First-principles data

rhombohedral CaLi4As2 [#166] by GAM (remark: doubtful: it includes the strain energy of another functional's geometry) -> formation energy -0.45 eV per atom
AgAu4Sn [F-43m] by DFT-PBEsol -> formation energy 0.04 eV per atom
triclinic CdZn3Sb8 [#1] by DFT-PBEsol -> formation energy 0.03 eV per atom
CdAlSbS [R3m] by DFT-r2SCAN -> formation energy -0.59 eV per atom
hexagonal Al3RhMg3Si2 [#189] by DFT-HSE06 (remark: doubtful: it includes the strain energy of another functional's geometry) -> formation energy -0.40 eV per atom
Hf4C3N [Pm-3m] by DFT-HSE06 -> formation energy -1.31 eV per atom
trigonal Ga4SrBaO8 [#162] by DFT-r2SCAN -> formation energy -2.45 eV per atom
tetragonal Ni2Ir3Co3Si4 [#121] by DFT-HSE06 -> formation energy -0.26 eV per atom
Cs2Rb2BeP2 [R-3m] by DFT-r2SCAN -> formation energy -0.50 eV per atom
tetragonal CdMgLa2 [#123] by r²SCAN+D4 -> formation energy -0.26 eV per atom
hexagonal PdIn [#194] by r²SCAN-L -> formation energy -0.46 eV per atom [expt.: PdIn (Pm-3m): formation enthalpy = -122.8 kJ/mol (powder, 320 K, liquid-tin solution calorimetry)]
Na2Li4AsSb [Pmm2] by DFT-PBEsol -> formation energy -0.55 eV per atom
rhombohedral Al7N2P4As [#160] by PET-OMat-S (machine-learned potential) -> formation energy -0.56 eV per atom
tetragonal NiHfLa [#129] by DFT-r2SCAN -> formation energy -0.31 eV per atom
Na3P [P6/mmm] by DFT-PBEsol -> formation energy -0.26 eV per atom [expt.: Na3P (Na3As type, P63/mmc): formation enthalpy = -32 kcal/mol]
rhombohedral InSbGeSe4 [#160] by rVV10 -> formation energy -0.33 eV per atom